Calculated properties

Formula, System, Theory, Atomic volume [Å³/atom], experiment
α-tin(II) sulfide, +2.4% (100) biaxial strain, DFT-LDA, 23.7, unstrained SnS (Pnma): volume = 24.54 Å³/atom (diffraction)